DFT results

We ran rVV10 on benitoite-type BaTiSi3O9 and found that its atomic volume is 13.7 A^3/atom. In experiments on it, the volume is 13.31 Å³/atom (diffraction).
When anti-ReO3 Cu3N is calculated with B3LYP, the theoretical band gap is 1.71 eV. In the lab, it shows a band gap of 1.75 eV.
When Ca10Ge16B6O51 (Pba2, orthorhombic) (geometry optimized with r2SCAN) is calculated with mTASK, the theoretical band gap is 5.02 eV.
When RbAuI3 (C2/m) is calculated with r²SCAN, the length of lattice vector a is 13.585 angstrom, the cell length b is 8.033 angstrom, the unit-cell edge length c is 8.757 angstrom and the β is 118.23 °. As measured, it has a = 13.447, b = 7.873, c = 8.767 Å (single crystal, 200 K, single-crystal X-ray diffraction, on the paper's own axes).
When P2Se5 (P21/c, monoclinic) (using the r2SCAN-rVV10 relaxed structure) is calculated with G₀W₀@HSE06, the theoretical band gap is 2.60 eV.
We ran revPBE+D3 on Na3Sn2ClF6 (R-3c, rhombohedral) and found that its formation energy is -2.38 eV per atom.
We ran PBEsol on tetragonal BiOCl (P4/nmm) and found that its formation energy is -1.34 eV per atom. In experiments on it, the formation enthalpy is -369 kJ/mol, or -1.27 eV/atom (tetragonal).
When Tl2BiP2S7 (C2/c, monoclinic) (using the r2SCAN-rVV10 relaxed structure) is calculated with CAM-B3LYP, the theoretical band gap is 5.39 eV.
When cubic TaC is calculated with HSE06, the formation energy is -0.71 eV per atom. Experiment gives it a formation enthalpy of -34.1 kcal/mol, or -0.739 eV/atom (298.15 K).
We ran r²SCAN on 6H-B Ba3NiSb2O9 and found that its Ni spin magnetic moment m_s is 1.62 Bohr magnetons.
We ran PBE on alpha-CaSiN2 and found that its theoretical band gap is 3.46 eV. When it is measured, the optical gap is 4.5 eV (at an unstated temperature, by diffuse reflectance).
We ran r²SCAN+D3 on hP12-WB2 and found that its incompressibility is 344 GPa. In the lab, it shows a bulk modulus of 349 GPa (powder, ultrasonic).
We ran rVV10 on GdAlO3 perovskite (Pnma) and found that its formation energy is -3.49 eV per atom. Measurements on GdAlO3 (Pnma) find a formation enthalpy of -1785 kJ/mol (perovskite, 298 K).
When X2-Y2SiO5 (C2/c) is calculated with BLYP, the static k value is 12.2. When Y2SiO5 (C2/c) is measured, the static permittivity is 10.39 (monoclinic, single crystal, along b, 296 K, multi-mode whispering gallery microwave resonator).
When Nb5Ga3 (I4/mcm) is calculated with MS2, the formation energy is -0.41 eV per atom. Experiment gives Nb5Ga3 (I4/mcm) a formation enthalpy of -212 kJ/mol (powder, high-temperature direct synthesis calorimetry).
When chalcopyrite CuAlS2 (I-42d) is calculated with HSEsol, the orientation-averaged shear modulus G is 37.2 GPa, the isotropic modulus of elasticity E is 98.0 GPa, the isotropic Poisson's ratio is 0.317, the elastic tensor component C11 is 119 GPa, the elastic tensor component C12 is 71.4 GPa and the elastic tensor component C13 is 75.2 GPa.
We ran AM05 on roaldite (Fe4N) and found that its formation energy is -0.04 eV per atom. When Fe4N (Pm-3m) is measured, the formation enthalpy is -2.6 kcal/mol (γ' face-centred cubic).
When L12 YPt3 (Pm-3m, cubic) (geometry optimized with r2SCAN) is calculated with RPA, the atomization energy per atom is 6.31 eV per atom.
When the bismuth manganese oxide BiMnO3 (C2/c, monoclinic) is calculated with r²SCAN+D4 (remark: the same as without the splitting, since it is a metal in r²SCAN+D4), the maximum Gamma-point phonon wavenumber with the LO-TO correction is 555 cm^-1.
When perovskite KCuF3 (I4/mcm, tetragonal) is calculated with r²SCAN+D3 (remark: the highest of several in any direction; with HSE06's ε∞), the wavenumber of the LO mode at the zone centre is 574 cm^-1.
We ran HSE06+D3 on scheelite-type BaMoO4 (remark: the highest polar mode's) and found that its TO(Γ) frequency is 837 cm^-1.
We ran B3LYP on the cesium bismuth selenide CsBi3Se5 (Pnma, orthorhombic) (using the r2SCAN-rVV10 relaxed structure) and found that its theoretical band gap is 1.88 eV.
We ran PBE0 on rock-salt PbS (using the r2SCAN-rVV10 relaxed structure) and found that its theoretical minimum direct band gap is 1.31 eV. Experimentally, it has a smallest direct gap of 0.41 eV (rocksalt, 300 K).
We ran PBE on CrB-type NbB (Cmcm) and found that its length of lattice vector a is 3.306 angstrom, its cell length b is 8.758 angstrom and its unit-cell edge length c is 3.170 angstrom. When NbB (Cmcm) is measured, a = 3.297, b = 8.722, c = 3.165 Å (on the paper's own axes).